DFT results

Within PBE0@PBE, a nanosheet of SnSSe (P3m1, No. 156) (2 layers) is found to have a calculated band gap of 2.12 eV. As measured, SnSSe (alloy, P-3m1) has a band gap of 1.59 eV (nanostructure, diffuse reflectance).
Within LDA, ZnCd₄MgS₆ (Pm, No. 6) is found to have a hole mass (harmonic mean over directions) of 0.368 m_e.
I-site Se in Ba₂OI₂ (Ibam, No. 72) (25% Se) was studied in PBE+D3, where its net spin moment of the cell equals 1 μB and its largest spin moment on one atom equals 0.780 μB.
A nanosheet of SnGeSe₂ (P2₁/m, No. 11) (1 layer) was studied in rev-vdW-DF2, where its electron affinity equals 4.12 eV.
the GeSiO₄ (010) surface (Cmmm, No. 65) (9.3 Å film) was studied in GGA-PBE, where its calculated band gap equals 1.96 eV.
The (11-20) surface of Cd2AsCl (R3m) (6.6 Å film) was studied in GGA-PBEsol, where its mean distance to the nearest neighbour equals 2.513 Å, its distance between the film's outermost nuclei equals 5.075 Å and its shortest distance between two atoms equals 2.459 Å.
A sheet of As2O3 (Fdd2) (1 layer) was studied in PBE+D3(BJ), where its calculated band gap equals 3.98 eV. Experiment gives bulk As2O3 (monoclinic, P21/c) a band gap of 4.0 eV.
Ni₃CoSi₈ (Pmmm, No. 47) was studied in SevenNet-0 (machine-learned potential), where its volume equals 13.3 Å³/atom.
Within HSE, a nanosheet of CrSBr (Pmmn, No. 59) (2 layers) is found to have an electron affinity of 5.09 eV.
the β-Si₃N₄ (0001) surface (P6₃/m, No. 176) (5.8 Å film) was studied in GGA-PBEsol, where its electron affinity equals 3.90 eV. Experiment gives Si3N4 (amorphous) an electron affinity of 2.1 eV.
Within LDA, As substituting for P in Na3AlP2 (C2/c) (1 in 8) is found to have a calculated widest gap near the Fermi level of 1.182 eV and a calculated gap between filled and empty levels of 1.182 eV.
the Ga₂NP (112̄0) surface (P3m1, No. 156) (7.0 Å film) was studied in GGA-PBEsol, where its surface energy equals 0.42 J/m2.
Within GGA-PBE, SnGe₂S₂Te (P3m1, No. 156) is found to have a volume of 25.0 Å³/atom.
As-site Ge in lautite (CuAsS) (Pnma, No. 62) (1 in 8) was studied in rev-vdW-DF2, where its density of states within about 0.4 eV of the Fermi level equals 0.191 states/eV per atom.
Within MS2, the (11-20) surface of CuInSSe (P3m1) (8.0 Å film) is found to have a calculated smallest direct gap of 0.732 eV. Experiment gives bulk CuInSSe (alloy, I-42d) a band gap of 1.2 eV.
the cubic CoGe (001) surface (7.0 Å film) was studied in GGA-PBEsol, where its work function equals 4.59 eV.